First-principles data

[PET-OMat-S (machine-learned potential)] Mn2Co3Ni3 (Pmm2): lowest zone-center optical phonon frequency (negative if imaginary) = 136.7 cm-1
[PBE+D3(BJ)] Bi3SbTe6 (R3m), +1% biaxial strain in the (0001) plane: strain component in the direction normal to (0001) = -1.097 %
[BLYP] AgInAsCl (P3m1, trigonal), +2% (0001) biaxial strain: E_strained − E_unstrained = 4.249 meV per atom, mean in-plane stress (negative in compression) = 1.157 GPa
[DFT-PBE] ordered W₀.₅Mo₀.₅Te₂, freestanding sheet: ionization potential (IP) = 4.80 eV
[DFT-r2SCAN] ordered Mg₀.₂Hg₀.₈S (I4̄, tetragonal), +3% [110] uniaxial strain, lateral dimensions fixed: mean distance to the closest neighbouring atom = 2.533 Å, minimum first-shell distance around S = 2.471 Å, longest S–X distance (X = first-shell neighbor) = 2.602 Å
[WC] wurtzite indium monoantimonide, +2% biaxial strain in (101̄0), no Poisson relaxation: calculated energy band gap = 0.00 eV; vs experiment: unstrained InSb (zincblende, F-43m): band gap 0.18 eV (298 K)
[r²SCAN+rVV10] MgCdPb₂O₄ (I4mm, tetragonal), +0.8% (001) biaxial strain: directionally averaged hole effective mass (harmonic mean) = 1.063 mₑ, E_strained − E_unstrained = 1.073 meV per atom, mean in-plane stress (negative in compression) = 1.213 GPa
[DFT (LDA)] WZ gallium monoarsenide, +1.2% (0001) biaxial strain (remark: without LO-TO splitting): ω_max(Γ) = 267 cm-1; vs experiment: GaAs (P63mc): highest zone-centre phonon 267 cm⁻¹ (nanostructure, Raman scattering at room temperature)